SrNi2P2 in No. 139 / PET-OMat-S (machine-learned potential) / volume per atom: 16.7 Å3/atom
LaBi in No. 123, at 3 GPa / r2SCAN / volume per atom: 30.8 Å3/atom
TlAgCdS2 in No. 13 / PBEsol / volume per atom: 24.8 Å3/atom
Ag2AuSn in No. 123 / MACE-MPA-0 (machine-learned potential) / volume per atom: 19.6 Å3/atom
MnRuRhGa in No. 160 / SevenNet-l3i5 (machine-learned potential) / volume per atom: 13.8 Å3/atom
C6H12O2 in No. 2 / rVV10 / volume per atom: 8.2 Å3/atom; vs experiment: volume = 8.85 Å³/atom (150 K, diffraction)
Ga3Al5As8 in No. 8, Cm order with 58% unlike pairs / r2SCAN / volume per atom: 22.8 Å3/atom
Ti3VN4 in No. 65, -1.5% biaxial strain in the (001) plane / rMS-RPBEl / volume per atom: 9.2 Å3/atom
Ti5WNi4 in P4/mmm / MACE-MPA-0 (machine-learned potential) / volume per atom: 14.1 Å3/atom
Ta3Cu2Al4 in No. 12 / r2SCAN / volume per atom: 15.2 Å3/atom
Hg3SnS4 in Pm-3m / LDA / volume per atom: 20.2 Å3/atom
Y2WMoGe2C in No. 8 / r2SCAN / volume per atom: 18.1 Å3/atom
InAl4As4Sb in No. 119 / GFN1-xTB (tight binding) / volume per atom: 23.2 Å3/atom
alpha-O in No. 12, -1.5% biaxial strain in the (100) plane / rVV10 / volume per atom: 17.1 Å3/atom
Ti3SbO2 in No. 164, at 6 GPa / LDA+U / volume per atom: 12.1 Å3/atom
Co2AlSi2 in No. 164, -2% biaxial strain in the (0001) plane / MACE-MPA-0 (machine-learned potential) / volume per atom: 12.1 Å3/atom
MoAl5 in No. 167 / r2SCAN / volume per atom: 15.2 Å3/atom; vs experiment: volume = 15.47 Å³/atom (diffraction)
scheelite-type YVO4 in I41/a / PET-OMAD-S (machine-learned potential) / volume per atom: 11.6 Å3/atom; vs experiment: YVO4 (I41/amd): volume = 13.28 Å³/atom (diffraction)
SrMgZrVO6 in No. 216 / r2SCAN / volume per atom: 12.3 Å3/atom
Y4Co2InGa3 in Cm / PET-OMat-S (machine-learned potential) / volume per atom: 21.3 Å3/atom
Ti3V2Co3 in Immm / MACE-MPA-0 (machine-learned potential) / volume per atom: 13.3 Å3/atom
Pt2Zn4GaSi in P-62m / PET-MAD-S 1.6 (machine-learned potential) / volume per atom: 15.3 Å3/atom
YAlO2S in P4mm, -3.6% biaxial strain in the (001) plane / PBEsol / volume per atom: 13.7 Å3/atom
TiBi2Sb in No. 36 / PBEsol / volume per atom: 24.5 Å3/atom
BaSrZrTiO6 in No. 99 / SevenNet-0 (machine-learned potential) / volume per atom: 14.0 Å3/atom
Ti4Mo3 in No. 8, at 5 GPa / PET-MAD-S 1.6 (machine-learned potential) / volume per atom: 15.9 Å3/atom
InAl3N4 in Pm / r2SCAN / volume per atom: 11.6 Å3/atom
SnSi6C2Ge5 in No. 160, at 3 GPa / r2SCAN / volume per atom: 18.4 Å3/atom
MgHgS2 in No. 11 / r2SCAN+rVV10 / volume per atom: 25.0 Å3/atom
B2 IrAl in Pm-3m / PBEsol / volume per atom: 13.4 Å3/atom
Al3Ga5C6 in Pm / r2SCAN / volume per atom: 12.0 Å3/atom
ZrTe in Fm-3m / rMS-RPBEl / volume per atom: 24.9 Å3/atom; vs experiment: ZrTe (P-6m2): volume = 23.63 Å³/atom (diffraction)